[PBEsol] TaTiNb2O8 (Pmmm): density of states within about 0.4 eV of the Fermi level = 0.512 states/eV per atom, spin polarisation near the Fermi level = 2.57 %, largest spin moment on one atom = 0.054 μB
[PBE] Ir-Co compound IrCo₃ (P6̄m2): lattice constant a = 2.614 Å, lattice constant c = 8.184 Å, density = 12.65 g/cm³, mean distance to the nearest neighbour = 2.503 Å, mean distance from Ir to its 12 nearest neighbours = 2.617 Å
[PBEsol] ordered In₀.₅Al₀.₅P₀.₅Sb₀.₅ (P3m1): shear modulus (Hill average) = 28.94 GPa, Young's modulus (Hill average) = 74.75 GPa, elastic constant C11 = 102.5 GPa, elastic constant C12 = 42.27 GPa, elastic constant C13 = 31.11 GPa, elastic constant C33 = 123.8 GPa
[PBE] Rh-Co-Ni-Al compound Rh₂CoNiAl₄ (P4/mmm): density of states within about 0.4 eV of the Fermi level = 0.473 states/eV per atom, spin polarisation near the Fermi level = 4.20 %, largest spin moment on one atom = 0.164 μB
[LDA] NbScN₂Br₂ (Pmm2) (remark: doubtful): mean electron mass = 0.27 m_e
[PBE] zinc selenide ZnSe, (110) face, film thickness 10.0 Å: theoretical smallest direct gap = 1.919 eV; vs measured: bulk ZnSe (zincblende, F-43m): band gap = 2.7 eV (298 K)
[PBEsol] Fe-Co compound Fe₃Co (Pmma), (100) face, film thickness 5.9 Å: surface energy = 2.8 J/m2
[HSE06] ordered Mg₀.₅Zn₀.₅O (P4/mmm): theoretical band gap = 3.2 eV; vs measured: Mg0.5Zn0.5O (alloy): band gap = 4.5 eV (film, metastable solid solution)
[optB88-vdW] gallium aluminum indium nitride GaAlInN₃ (P3m1), neutral Al_Ga, 24-atom cell, chemical potentials of the pure elements (remark: doubtful: it includes the strain energy of another functional's geometry): defect formation energy = -2.6 eV
[r2SCAN] lithium copper sulfide LiCuS (P6₃/mmc), (112̄0) face, film thickness 7.8 Å: electron affinity = 3.0 eV
[BLYP] ordered Ta₀.₅Nb₀.₅N (Pc): theoretical band gap = 0.5 eV
[PBE] ordered PtGe₀.₅Si₀.₅ (Pmn2₁), (100) face, film thickness 7.2 Å (remark: doubtful: it includes the strain energy of another functional's geometry): surface energy = 1.2 J/m2
[HSE06] shcherbinaite (V₂O₅), Sn_V, Sn doping level: 12.5% (remark: doubtful): theoretical widest gap near the Fermi level = 2.890 eV; vs measured: undoped V2O5 (orthorhombic layered (Pmmn)): optical gap = 2.3 eV (single crystal, 300 K, transmission EELS)
[rev-vdW-DF2] iron selenide FeSe (P4/nmm), ultrathin sheet, 1L nanosheet (remark: doubtful): work function = 4.6 eV; vs measured: FeSe (P4/nmm): work function = 5.05 eV (on the (001) face, by laser photoemission, on a cleaved crystal)
[HSE06@PBE] beryllium magnesium oxide BeMgO₂ (P3m1): theoretical smallest direct gap = 6.131 eV
[r2SCAN+SOC] tantalum silicide Ta₅Si₃ (Fmmm), Sb_Si (10-fold site), on 1 of 12 sublattice sites: density of states within about 0.4 eV of the Fermi level = 0.359 states/eV per atom